Within DFT-r2SCAN, Ga2Al3N5 in I-4m2 (at 6 GPa) is found to have an atomic volume of 10.5 Å3/atom.
Fe₃MoLi₄P₄ in Amm2 (-1% biaxial strain in the (100) plane) was studied in DFT-PBE, where its atomic volume equals 13.9 Å3/atom.
AlGaAu₂S₄ in I4̄ (at 3 GPa) was studied in DFT-PBE, where its atomic volume equals 20.7 Å3/atom.
In the lab, unstrained SnTe (Fm-3m) shows a volume of 31.45 Å³/atom (diffraction). Within DFT-PBE, beta-tin monotelluride (+2% biaxial strain in the (001) plane) is found to have an atomic volume of 34.8 Å3/atom.
In the lab, Ag2O (Pn-3m) shows a volume of 17.50 Å³/atom (diffraction). cubic argentous oxide was studied in DFT-PBE, where its atomic volume equals 18.6 Å3/atom.
Within DFT-r2SCAN, CuNaBr₂ in R3̄m is found to have an atomic volume of 22.3 Å3/atom.
Cd₈SSe₄Te₃ in P3m1 was studied in Stillinger-Weber (force field), where its atomic volume equals 29.5 Å3/atom.
MgMnTe2 in Cm (+1.5% uniaxial strain along [001]) was studied in DFT-PBEsol, where its atomic volume equals 31.5 Å3/atom.
Within DFT (LDA), CuSbH₄ in Cmmm is found to have an atomic volume of 10.1 Å3/atom.
FeRhNi2 in F-43m was studied in DFT-PBEsol, where its atomic volume equals 11.7 Å3/atom.
Experimentally, GeTe (Fm-3m) has a volume of 27.16 Å³/atom (diffraction). Within DFT-r2SCAN, cubic GeTe in Fm-3m is found to have an atomic volume of 26.6 Å3/atom.
Within DFT-PBEsol, TaHfC₂ in R3̄m is found to have an atomic volume of 11.5 Å3/atom.